monoclinic SnGe2O6 (C2/c, No. 15), Bi at the Sn position (Bi_{Sn}), 1 of 4 replaced by DFT-HSE06 => computed widest band gap in the vicinity of the Fermi level 2.086 eV, computed electronic gap between occupied and empty levels 1.064 eV, M_tot per cell 1 μ_B, maximum atom-resolved spin moment 0.194 μ_B
rhombohedral GaAlB3N5 (R3m, No. 160) by DFT-HSE06 => computed widest band gap in the vicinity of the Fermi level 3.586 eV, computed electronic gap between occupied and empty levels 3.586 eV
rock salt LiCl (Fm-3m, No. 225), Mg at the Li position (Mg_{Li}), 1 of 27 replaced by DFT-PBE => computed widest band gap in the vicinity of the Fermi level 4.979 eV, computed electronic gap between occupied and empty levels 0.335 eV; vs measured: undoped LiCl (Fm-3m): optical gap = 8.6 eV (lowest absorption peak)
cubic Cs2GeCl6 (Fm-3m, No. 225), neutral vacancy on the Ge sublattice (V_{Ge}), supercell of 36 atoms by DFT (LDA) (remark: doubtful) => computed widest band gap in the vicinity of the Fermi level 0.529 eV
rutile HfO2 (P42/mnm), neutral O vacancy, 24-atom cell by PBE0@PBE => computed widest band gap in the vicinity of the Fermi level 3.433 eV, computed electronic gap between occupied and empty levels 2.773 eV; vs measured: undoped HfO2 (monoclinic, P21/c): band gap = 5.7 eV
trigonal ScInAlN3 (P-3m1, No. 164), Pb at the Sc position (Pb_{Sc}), 1 of 8 replaced by DFT-PBEsol => computed widest band gap in the vicinity of the Fermi level 0.247 eV, computed electronic gap between occupied and empty levels 0.000 eV
orthorhombic HfZrO3S (Pmm2, No. 25) by DFT-HSE06 => computed widest band gap in the vicinity of the Fermi level 3.164 eV, computed electronic gap between occupied and empty levels 3.164 eV
tetragonal Ba3Hf2SnO9 (P4/mmm, No. 123), Sr at the Ba position (Sr_{Ba}) (site 2 of 2), 1 of 6 replaced by PW91 => computed widest band gap in the vicinity of the Fermi level 2.580 eV, computed electronic gap between occupied and empty levels 2.580 eV
In2GeSiO7 (Cm), P substituting for O (site 1 of 5), 1 in 21 by WC => computed widest band gap in the vicinity of the Fermi level 0.693 eV, computed electronic gap between occupied and empty levels 0.693 eV
antiferrodistortive SrTiO3 by r2SCAN+rVV10 => computed widest band gap in the vicinity of the Fermi level 2.348 eV, computed electronic gap between occupied and empty levels 2.348 eV; vs measured: band gap = 3.22 eV (perovskite, single crystal, 8 K, photoluminescence)
tetragonal B2PAs (P-4m2, No. 115), neutral P interstitial (P_{i}), supercell of 32 atoms by DFT-PBEsol => computed widest band gap in the vicinity of the Fermi level 0.434 eV, computed electronic gap between occupied and empty levels 0.000 eV
trigonal WMoSe2Te2 (P3m1, No. 156) by DFT (LDA) => computed widest band gap in the vicinity of the Fermi level 0.649 eV, computed electronic gap between occupied and empty levels 0.649 eV
trigonal Ga3AlSb4 (P3m1, No. 156), Sn at the Sb position (Sn_{Sb}) (site 2 of 4), x_Sn = 6.25% by DFT-r2SCAN => computed widest band gap in the vicinity of the Fermi level 0.243 eV, computed electronic gap between occupied and empty levels 0.000 eV
orthorhombic BiSeI (Pnma, No. 62) by DFT (LDA) => computed widest band gap in the vicinity of the Fermi level 1.323 eV, computed electronic gap between occupied and empty levels 1.323 eV; vs measured: band gap = 1.32 eV (SbSI type)
HfSF2 (P4/mmm) by HSE06@PBE => computed widest band gap in the vicinity of the Fermi level 2.708 eV, computed electronic gap between occupied and empty levels 2.708 eV
cubic Mg4Se3S (Pm-3m, No. 221) by DFT-PBEsol => computed widest band gap in the vicinity of the Fermi level 1.843 eV, computed electronic gap between occupied and empty levels 1.843 eV